[DFT (r2SCAN)] SrZnGe (#194): energy of formation = -0.63 eV per atom
[DFT (PBEsol)] RbHf3N4 (R3m), (0001) surface: surface energy = 0.29 J/m²
[HSE06+D3] zinc-blende gallium antimonide (#216): theoretical least direct gap = 1.11 eV, theoretical band gap with spin-orbit coupling = 0.86 eV, density = 5.75 g/cm³, energy above competing phases = -186 meV/atom [experimental value: band gap = 0.68 eV (zinc-blende, direct), band gap = 0.67 eV (zincblende, 300 K), density = 5.61 g/cm³ (cubic)]
[DFT (r2SCAN)] Zn15In2O18 (Amm2): bulk modulus = 149 GPa
[DFT (r2SCAN)] Lu2N (P-6m2) (remark: the magnetic order is undecided): net moment = 0.14 μB per atom
[hybrid DFT (HSE06)] Cu3VO4 (I-42m): theoretical least direct gap = 2.01 eV [experimental value: optical gap = 1.17 eV (roughly, at an unstated temperature, by diffuse reflectance, on a powder)]
[DFT (r2SCAN)] Mo3B2 (#127), (201) slab: work function = 4.68 eV
[r²SCAN+rVV10] RuW17S36 (#38): net moment = 0.00 μB per atom
[hybrid DFT (HSE06)] Ag4Zn4Sn3O12 (#156): theoretical band gap = 1.78 eV
[r²SCAN+U] Na2FeO4 (Fd-3m): density = 3.21 g/cm³, energy above competing phases = 180 meV/atom
[hybrid DFT (HSE06)] Sr7Mg2Sb2Te6 (#164): theoretical band gap = 1.90 eV
[DFT (r2SCAN)] BiSc2ZrS2 (#164): energy of formation = -1.47 eV per atom